| compound | symmetry | case | expt. | functional | remark | result |
|---|---|---|---|---|---|---|
| Th₂NAsO | #156 | - | - | HISS | - | calculated Eg (direct) 1.971 eV |
| InPt₅ | #189 | biaxial ε∥ = -1.6%, (0001) plane | - | r2SCAN | without LO-TO splitting | highest-frequency Γ mode without LO–TO splitting 182 cm⁻¹ |
| CaO | - | at p = 4 GPa | CaO (Fm-3m) at ambient pressure: highest zone-centre phonon = 295 cm⁻¹ (infrared dielectric response) | PBEsol | without LO-TO splitting | highest-frequency Γ mode without LO–TO splitting 300 cm⁻¹ |
| GaIn₂BP₃Sb | #38 | - | - | PBEsol | - | polycrystalline longitudinal sound velocity 5.114 km/s; isotropic aggregate VS 2.877 km/s; Debye temperature from elastic constants 340.2 K |